First-principles data

Calculations on ilmenite-type lithium tantalate in R-3, #148 with HSE yield a calculated smallest direct band-gap energy Eg,dir of 6.14 eV and a calculated Eg^SOC of 6.09 eV. When LiTaO3 (R3c) is measured, the smallest direct gap is 4.9 eV (298 K) and the band gap is 4.5 eV (UV absorption edge).

Calculations on In2Al2SnTe4 in C2, #5 with r2SCAN+rVV10 yield a compression modulus of 30 GPa.

Calculations on Sr4As2O in I4/mmm, #139 with HSE yield a calculated smallest direct band-gap energy Eg,dir of 1.90 eV.

Calculations on Ti3CN2 in C2/c, #15 with r²SCAN yield a formation energy per atom of -1.66 eV atom⁻¹.

Calculations on BaMgPt2O6 in P63/mcm, #193 with HSE yield a calculated Eg of 4.04 eV.

Calculations on SrCaAuSb in P4/nmm (temperature: 300, bands: hse06, carriers: holes, doping: 19) with strained cells' levels (r2SCAN, without spin-orbit coupling) yield a hole deformation potential of 1.7 eV.

With r²SCAN, we obtain for Ti3Ag3C2 in R-3m an e-ph-limited resistivity at 300 K, minimised over current direction of 13.66 micro-ohm cm, a maximum-to-minimum directional resistivity ratio of 2.35, a ρph(77 K) from Ziman's formula with r2SCAN of 2.16 micro-ohm cm, a temperature coefficient of the phonon-limited resistivity at 300 K in r2SCAN of 0.420 % per K, an electron transport lifetime τtr at 300 K (Drude model, r2SCAN) of 26.9 fs and a r2SCAN plasma frequency of 3.28 eV.

Calculations on Ra2HfTiO6 in Fm-3m with HSE yield a formation energy per atom of -3.22 eV atom⁻¹.

Calculations on the (120) surface of HfO2 in Pbcn with r²SCAN yield a surface energy per unit area of 1.57 J/m2.

Calculations on Cd2ZnI6 in Cm, #8 with Meep, on r2SCAN with the gap of HSE06 yield a 193 nm extinction ratio as a wire-grid polarizer of 37.2 dB and a wire-grid polarizer transmittance at 193 nm of 23 %.

With r2SCAN+rVV10, we obtain for the (10-1) surface of Ga3OCl5 in P-1 a surface energy per unit area of 0.12 J/m2.

With r²SCAN, we obtain for the rock-salt lutetium monosulfide(100) surface a WF of 2.35 eV.